Sr2CuZn2Sb3 (space group P63/mmc), neutral Zn self-interstitial (Zn_i), 48-atom host supercell, chemical potentials taken from the elemental phases | r2SCAN | ΔE_f 1.50 eV
Mg13Ag2 (space group P-1), Cd substituting for Ag (Cd_Ag), on 1 of 6 sublattice sites | LDA (remark: doubtful: it includes the strain energy of another functional's geometry) | substitution energy 0.27 eV
ScRh4 (space group I4/m), (110) surface, 12.9 Å film | LDA | calculated E_gap 0.00 eV
LaYCo2 (space group Amm2) | PBEsol+DMFT | max. long-lived d moment (PM state) 0.255 Bohr magnetons | maximum instantaneous local moment of a d shell 1.461 Bohr magnetons
ordered Mg0.5Cd0.5S0.5Se0.5(100) (space group Pmn21), 10.4-Å-thick slab | sX-LDA | calculated E_gap 2.70 eV
CrAu8Ag2(001) (space group P-1), 15.1-Å-thick slab | PBEsol (remark: not the ground state) | D(E) averaged from about 0.2 eV below to about 0.2 eV above E_F 0.358 states/eV per atom | spin polarization around the Fermi energy 20.94 % | largest on-site spin moment 3.663 Bohr magnetons
Y4TaN5(110) (space group I4), 15.8-Å-thick slab | r2SCAN | D(E) averaged from about 0.2 eV below to about 0.2 eV above E_F 0.359 states/eV per atom
Pd3Te8 (space group R-3), neutral Pd-on-Te antisite defect (Pd_Te) (4-fold site), 33-site supercell, μ_Pd at the Pd-rich limit | LDA (remark: doubtful: it includes the strain energy of another functional's geometry) | ΔE_f 0.76 eV
tetragonal YC2 (space group I4/mmm), Ge substituting for C, 1 in 16 | HISS | D(E) averaged from about 0.4 eV below to about 0.4 eV above E_F 0.219 states/eV per atom
Rb2TlBr3 (space group Immm) | PBEsol | reciprocal of the direction-averaged inverse hole effective mass 0.996 m0 | arithmetic mean of the Voigt and Reuss shear moduli 7.10 GPa | Hill-averaged Young's modulus 18.57 GPa | Poisson's ratio (Voigt–Reuss–Hill average) 0.308 | longitudinal sound velocity v_l (polycrystalline) 2.402 km s⁻¹
PtAu3, thin (11-20)-oriented layer, ~7 Å thick ({110} of the parent cubic lattice) | vdW-DF3-opt1 (remark: doubtful) | D(E) averaged from about 0.2 eV below to about 0.2 eV above E_F 0.505 states/eV per atom
Mg2LaAg (space group F-43m), Y substituting for La (Y_La), on 1 of 8 sublattice sites | SOGGA | D(E) averaged from about 0.4 eV below to about 0.4 eV above E_F 0.583 states/eV per atom
Co6AgCu (space group C2/m), neutral Ag vacancy (V_Ag), 32-atom host supercell, chemical potentials taken from the elemental phases | MACE-MPA-0 (machine-learned potential) | ΔE_f 0.54 eV
In7P4Sb3 (space group P1) | r2SCAN | a-axis length 4.371 angstrom | b-axis lattice constant 9.770 angstrom | unit-cell parameter c 10.67 angstrom
ordered InAs0.25P0.25Sb0.5 (space group I-4) | CAM-B3LYP | energy relative to the composition-weighted average of In2PSb and In2AsSb in their I-42d forms 0.898 meV atom⁻¹
TiCu2Al4 (space group R3m), (11-20) surface, 5.6 Å film | rev-vdW-DF2 (remark: doubtful: it includes the strain energy of another functional's geometry) | surface energy per unit area 1.32 J/m^2
MnFeAu4Pd3 (space group Cm) | HSE06 | calculated E_gap 0.00 eV
CaAuInGa(110) (space group Cmc21), 8.3-Å-thick slab | LDA (remark: doubtful: it includes the strain energy of another functional's geometry) | surface energy per unit area 1.21 J/m^2
MgLa2Cu2 (space group P4/mbm), neutral Cu-on-Mg antisite defect (Cu_Mg), cell size N_atoms = 30 | r2SCAN | average outward breathing displacement of the defect's nearest neighbours -0.030 angstrom | maximum atomic displacement in the host lattice 0.163 angstrom
ScRh2Si2(100) (space group I4/mmm), 5.9-Å-thick slab | HSE06 | D(E) averaged from about 0.2 eV below to about 0.2 eV above E_F 0.322 states/eV per atom
BaMnZnF6 (space group P312), neutral interstitial Xe atom (Xe_i), 27-atom host supercell, chemical potentials taken from the elemental phases | SCAN (remark: doubtful: it includes the strain energy of another functional's geometry) | ΔE_f 2.14 eV
ZrSe2 (space group R-3m), two-dimensional crystal, 3L | LDA | valence band maximum below the vacuum level 5.79 eV [experiment: ZrSe2 (P-3m1): ionisation energy 6.12 eV (single crystal, (001) face, photoemission)]
rhombohedral BiFeO3 (space group R3c), Te substituting for Bi (Te_Bi), on 1 of 6 sublattice sites | r2SCAN (remark: doubtful) | substitution energy 2.02 eV
ZnAl2SnO6 (space group R3), Sb substituting for Sn (Sb_Sn), on 1 of 4 sublattice sites | HSE06 | calculated maximum bandgap in the neighbourhood of the Fermi energy 2.458 eV | calculated gap between the highest occupied and lowest unoccupied levels 1.072 eV | net spin magnetization integrated over the cell 1 Bohr magnetons | largest on-site spin moment 0.197 Bohr magnetons
CrRh2Co (space group I4/mmm) | HSE12s | D(E) averaged from about 0.2 eV below to about 0.2 eV above E_F 0.509 states/eV per atom | spin polarization around the Fermi energy 28.20 % | largest on-site spin moment 3.502 Bohr magnetons
Ta3Pt4, (110) film, about 7 Å thick, with Mo for the outermost Ta | EV93 (remark: doubtful) | vacuum work function 4.19 eV
SrCa2Nb3O9 (space group P-3m1) | r2SCAN | volume per atom 12.9 Å^3/atom
TaNi (space group P63/mmc), Ag substituting for Ni, 1 in 18 | r2SCAN | D(E) averaged from about 0.4 eV below to about 0.4 eV above E_F 1.021 states/eV per atom
RhCo4Al5 (space group P4/mmm) | HSE06 (remark: doubtful: it includes the strain energy of another functional's geometry) | ΔH_f -0.62 eV per atom
MgInSnBi(110) (space group P4mm), 9.7-Å-thick slab | PBEsol | surface energy per unit area 0.44 J/m^2
LiNi2IO6 (space group R3), neutral I-on-Li antisite, 40-atom cell | PBEsol | maximum atomic displacement in the host lattice 0.707 angstrom
SrRhZn (space group Pnma) | PBEsol | D(E) averaged from about 0.4 eV below to about 0.4 eV above E_F 0.483 states/eV per atom | arithmetic mean of the Voigt and Reuss shear moduli 29.01 GPa | Hill-averaged Young's modulus 76.75 GPa | Poisson's ratio (Voigt–Reuss–Hill average) 0.323 | longitudinal sound velocity v_l (polycrystalline) 4.002 km s⁻¹ | polycrystalline transverse sound velocity 2.047 km s⁻¹